Y₃Al₅O₁₂ garnet by revPBE+D3 -> highest Γ-point phonon frequency including LO-TO splitting 852 cm^-1
cotunnite-type CaH₂ in #62 by LAK -> lattice parameter a 5.919 Å, lattice constant b 3.564 Å, cell length c 6.801 Å [observed: a = 5.945, b = 3.592, c = 6.805 Å (powder X-ray diffraction, on the paper's own axes)]
cubic AgSbO₃ in #227 by optB88-vdW -> calculated band gap 0.1 eV [observed: band gap 2.3 eV (powder, spectroscopic ellipsometry)]
beta-LiAl by BEEF-vdW -> mean atomic volume 16 Å³/atom
SiP2O7 in Pa-3 by SCAN (remark: without LO-TO splitting) -> maximum zone-center phonon frequency (no LO-TO splitting) 1366 cm^-1 [observed: highest zone-centre phonon 1234 cm⁻¹ (cubic, polycrystal, Ag mode, Raman spectroscopy)]
CdSiO3 in P21/c by DFT-r2SCAN -> E_f -2.4 eV atom⁻¹ [observed: formation enthalpy -1189 kJ/mol (monoclinic, 298 K)]
foordite (SnNb₂O₆) by r²SCANh -> calculated band gap 2.5 eV [observed: optical gap 2.33 eV (roughly, with about 2.45 eV in most powders from a flux, at an unstated temperature, by diffuse reflectance)]
orthorhombic AlO(OH) in #31 by BEEF-vdW -> elastic stiffness constant C33 262 GPa, elastic stiffness constant C44 120 GPa, elastic stiffness constant C66 108 GPa
KAl3(SO4)2(OH)6 in R-3m by AM05 -> lattice parameter a 7.024 Å, cell length c 17.409 Å [observed: a = 6.96, c = 17.35 Å (alunite)]
Ni3Sn4 in C2/m by DFT-r2SCAN -> E_f -0.2 eV atom⁻¹ [observed: formation enthalpy -168 kJ/mol, or -0.249 eV/atom (298 K)]
rock-salt LaTe in #225 by BLYP -> polycrystalline shear modulus G 19.6 GPa, polycrystalline elastic modulus E 51.5 GPa, isotropic Poisson's ratio 0.317, elastic stiffness constant C11 113 GPa, elastic stiffness constant C12 14.0 GPa, elastic stiffness constant C13 14.0 GPa
CsCl-type CsBr by optB86b-vdW (remark: without LO-TO splitting) -> maximum zone-center phonon frequency (no LO-TO splitting) 76 cm^-1 [observed: highest zone-centre phonon 76.39 cm⁻¹ (measured phonon dispersion)]
BiCu₃O₂(SeO₃)₂Cl francisite by r²SCAN+U+rVV10 -> m_spin(Cu) 0.71 μ_B
spinel CdIn₂S₄ by DFT-HSE06 -> E_f -0.7 eV atom⁻¹
zinc-blende CuBr by rev-vdW-DF2 -> calculated band gap 0.4 eV [observed: band gap 3.07 eV]
Cs₂SnI₆ double perovskite by DFT-HSE06 -> E_f -1.0 eV atom⁻¹